YOCl in Pmmn
functional: rev-vdW-DF2
volume: 22 Å³/atom
expt.: YOCl (P4/nmm): volume 16.75 Å³/atom (diffraction)

GeSi13 in Cm, external pressure of 1 GPa
functional: PBEsol
volume: 20 Å³/atom

InAl4P4As in R3m
functional: GFN1-xTB (tight binding)
volume: 22 Å³/atom

Mn3Co in P63/mmc, external pressure of 2 GPa
functional: PBEsol
volume: 10 Å³/atom

Sn3V3C4Ge2 in Pmm2
functional: SevenNet-0 (machine-learned potential)
volume: 17 Å³/atom

As7PS12 in Pm
functional: HSE06+D3
volume: 22 Å³/atom

Ca2Cu3AlGe4 in P-4m2
functional: PBEsol
volume: 17 Å³/atom

BSiPN4 in R3
functional: PET-OMat-S (machine-learned potential)
volume: 12 Å³/atom

Mn2Fe2Ni3 in R3m
functional: PBEsol
volume: 10 Å³/atom

tetragonal SrTiO3 in I4/mcm
functional: r2SCAN
volume: 12 Å³/atom
expt.: volume 11.84 Å³/atom (diffraction)

ordered In0.4Al0.6P in R3m, (0001) in-plane biaxial strain of -1%
functional: GFN1-xTB (tight binding)
volume: 23 Å³/atom

Mn2CoGe in F-43m
functional: LDA
volume: 11 Å³/atom

TaCoSi in R-3m
functional: SevenNet-l3i5 (machine-learned potential)
volume: 15 Å³/atom

TaO2 in Fm-3m
functional: SevenNet-0 (machine-learned potential)
volume: 11 Å³/atom
expt.: TaO2 (I41/a): volume 11.31 Å³/atom (diffraction)

IrCo3 in Imm2, (001) in-plane biaxial strain of -1.6%
functional: PBEsol
volume: 11 Å³/atom

YAl2N3 in Amm2
functional: r2SCAN
volume: 12 Å³/atom